Calculated properties

compound; space group; case; expt.; theory; remark; volume [Å³ per atom]
AlAs4GaInY; #6; -; -; DFT-LDA; -; 25.8
strontium orthoplumbate; #139; -; Sr2PbO4 (Pbam): volume 15.47 Å³/atom (diffraction); r2SCAN meta-GGA; -; 16.2
ordered In0.4Ga0.6P0.8As0.2; #160; -; -; DFT-LDA; -; 22.2
Rh-Cu-Ga compound RhCu2Ga; #123; under uniaxial strain of +3% in the [110] direction; -; SevenNet-0 (machine-learned potential); -; 13.1
ordered CdS0.2Se0.6Te0.2; #160; under uniaxial strain of -2.4% in the [11-20] direction; -; Stillinger-Weber (force field); -; 27.9
HfO2; Pca21; -; HfO2 (P21/c): volume 11.53 Å³/atom (diffraction); PET-OMat-S (machine-learned potential); -; 11.2
La2SSeTe; #10; -; -; HSE06+D3(BJ); -; 31.7
silica; #20; -; volume 15.08 Å³/atom (diffraction); optB88-vdW; -; 14.3
hafnium tungsten silicide Hf2WSi6; #21; -; -; r2SCAN meta-GGA; -; 15.0
NbAu3; R-3m; -; -; PET-OMat-S (machine-learned potential); -; 18.3
ordered Hf0.5Zr0.5STe; #164; biaxial ε∥ = +1.5%, (0001) plane; -; r2SCAN+rVV10; -; 27.0
rubidium lithium iridium oxide Rb2LiIrO6; #225; -; -; DFT (PBEsol); -; 13.6
Nb-Mn-Pd compound Nb3Mn2Pd; #123; -; -; MS0; -; 14.9
gallium aluminum arsenide Ga5AlAs6; #21; -; -; r2SCAN0; -; 22.5
silver aluminum selenide; #156; under uniaxial strain of +1% in the [1-100] direction; unstrained AgAlSe2 (I-42d): volume 23.83 Å³/atom (diffraction); HSE06 hybrid DFT; -; 21.5
CdGa4P4Se; #160; under uniaxial strain of -1% in the [0001] direction; -; r2SCAN+SOC; -; 21.5
BaCuGe; P-6m2; -; -; DFT (PBEsol); -; 25.0
Li-Y-Au-Ga compound LiYAuGa; #216; -; -; r2SCAN meta-GGA; -; 19.6
Ba-Cu-Zn-Ga compound BaCuZnGa2; #119; -; -; rMS-RPBEl; -; 21.6
Cd3S2Se2Sn; #160; -; -; PET-MAD-S 1.6 (machine-learned potential); -; 22.5
LiCuZnSnS2Se2; P1; -; -; MACE-MPA-0 (machine-learned potential); -; 22.7
ordered Sc0.4Ga0.2Al0.4N; #119; -; -; DFT (PBEsol); -; 12.1
In-Sn-Pb compound In2SnPb; #119; under uniaxial strain of -2% in the [010] direction; -; SOGGA; -; 26.5
BHf5N4; #87; -; -; r2SCAN meta-GGA; -; 12.0
sodium platinum iodide Na2PtI6; #148; under uniaxial strain of +3% in the [11-20] direction; -; HSE06+D3(BJ); -; 32.9
ordered Ge2.5Si1.5C3; #8; -; -; HSE06 hybrid DFT; -; 12.7
Ca-Pd-Cu compound CaPdCu4; #216; -; -; HSE06 hybrid DFT; -; 15.0
Hf-W compound Hf4W; #87; -; -; r2SCAN+rVV10; -; 20.7
As2BiY3; #164; -; -; PET-OMat-S (machine-learned potential); -; 26.9
AlBGa2N4; #111; biaxial ε∥ = +1.5%, (001) plane; -; SOGGA; -; 9.6
ordered Cd0.2Zn0.8Se0.2Te0.8; #160; -; -; PET-MAD-S 1.6 (machine-learned potential); -; 28.6
indium manganese cadmium fluoride In2MnCdF6; #225; -; -; r2SCAN meta-GGA; not the ground state; 16.1